Simulation summary

Hf2Ni (I4/mcm); r²SCAN; ΔHf -0.33 eV atom⁻¹
HfSi3O8 (C2); SevenNet-0 (machine-learned potential); ΔHf -2.95 eV atom⁻¹
Sn2Mo2S7Se (P3m1); r²SCAN (remark: doubtful: it includes the strain energy of another functional's geometry); ΔHf -0.44 eV atom⁻¹
HfZrCN (P4/mmm); PET-OMAD-S (machine-learned potential); ΔHf -1.52 eV atom⁻¹
Sr2ZrTiO6 (P4/mmm); PBEsol; ΔHf -3.27 eV atom⁻¹
RhCuAl2 (P4/mmm); PET-OMat-S (machine-learned potential); ΔHf -0.64 eV atom⁻¹
Bi4CoNi3O12 (P-1); PBE+U; ΔHf -1.38 eV atom⁻¹
potarite (PdHg) (P4/mmm); PBE; ΔHf -0.15 eV atom⁻¹ [measured: formation enthalpy = -11.3 kcal/mol]
Cu3Au-type Pt3Sn; r²SCAN; ΔHf -0.39 eV atom⁻¹ [measured: formation enthalpy = -200 kJ/mol (give or take 0.022, at 298 K, by direct calorimetry)]
In4TeSe2S (P3m1); PET-MAD-S 1.6+D3(BJ) (machine-learned potential); ΔHf -0.62 eV atom⁻¹
In4Te2SeS (P3m1); PBE+D3(BJ); ΔHf -0.37 eV atom⁻¹
Sc3Ta2N3O4 (I-4m2); MACE-MPA-0 (machine-learned potential); ΔHf -2.11 eV atom⁻¹
YTiO3 (Pm-3m); PBE (remark: doubtful: it includes the strain energy of another functional's geometry); ΔHf -2.96 eV atom⁻¹
Zr4Al2CO (P312); PBEsol; ΔHf -1.15 eV atom⁻¹
PbZnO2 (Pmma); rVV10; ΔHf -1.18 eV atom⁻¹
Cd3S2Se (R3); r²SCAN; ΔHf -0.78 eV atom⁻¹
Ge4S3Se (R-3m); PBEsol; ΔHf -0.26 eV atom⁻¹
La2TiRuO6 (P4/mmm); RPBE (remark: doubtful: it includes the strain energy of another functional's geometry); ΔHf -2.58 eV atom⁻¹
PdCu2AuSn2 (I4mm); PBE; ΔHf -0.18 eV atom⁻¹
Ti3Pb (P63/mmc); PBEsol; ΔHf -0.11 eV atom⁻¹
Sr2NiGaF9 (P21); PBE+U; ΔHf -3.40 eV atom⁻¹
MgFe2B2 (I4/mmm); PET-OMat-S (machine-learned potential) (remark: not the ground state); ΔHf -0.17 eV atom⁻¹
HfSnP2I2 (Pm); PBE+D3(BJ); ΔHf -0.48 eV atom⁻¹
KAgTe (P4/nmm); RPBE (remark: doubtful: it includes the strain energy of another functional's geometry); ΔHf -0.58 eV atom⁻¹
RbScHf2O6 (Amm2); LAK (remark: doubtful: it includes the strain energy of another functional's geometry); ΔHf -3.46 eV atom⁻¹
NbW3 (P4/mmm); SevenNet-0 (machine-learned potential); ΔHf -0.14 eV atom⁻¹
olivine LiFeAsO4 (Pnma); PBEsol; ΔHf -1.39 eV atom⁻¹
HfTiGe2 (P21/m); r2SCAN+SOC (remark: doubtful: it includes the strain energy of another functional's geometry); ΔHf -0.65 eV atom⁻¹
NaCoO2 (P-3m1); PBE; ΔHf -1.26 eV atom⁻¹
wurtzite ZnTe; SevenNet-l3i5 (machine-learned potential); ΔHf -0.48 eV atom⁻¹ [measured: ZnTe (F-43m): formation enthalpy = -117.57 kJ/mol, or -0.60927 eV/atom]
Cr3TiN (R-3m); PBE; ΔHf -0.27 eV atom⁻¹
BaCaTiO4 (I4mm); PBEsol; ΔHf -3.08 eV atom⁻¹